Calculated properties

Compound, Symmetry, System, Method, Remark, Result, expt.
Li2TaNbO6, R-3, +1.2% biaxial strain in the (0001) plane, PBEsol, -, unit-cell parameter a 5.224 angstrom; lattice parameter c 13.61 angstrom; ρ_calc 5.946 g/cc; average nearest-neighbor distance ⟨dNN⟩ 1.992 angstrom; shortest bond length from Nb to its first coordination sphere 1.984 angstrom; maximum distance from Nb to its first-shell neighbors 1.984 angstrom, -
PtNi3Si4, Cmc21, uniaxial [010] strain of -1.6%, PET-OMAD-S (machine-learned potential), -, energy relative to the unstrained structure 1.447 meV/atom; uniaxial stress (tension positive) -2.253 GPa, -
Cr3S4-type Fe3Se4, -, ferromagnetic configuration, PBEsol, -, magnetic moment per atom 0.64 Bohr magnetons per atom, "Fe3Se4 (C2/m): saturation moment per atom 0.1671 μB (powder, experimental value quoted from Tewari 2020)"
2H-MoTe2, -, "under uniaxial strain of +3.6% in the [1-100] direction, other dimensions fixed", rVV10, without LO-TO splitting, highest-frequency Γ mode without LO–TO splitting 268 cm-1, unstrained MoTe2 (P63/mmc): highest zone-centre phonon 290 cm⁻¹ (micro-Raman)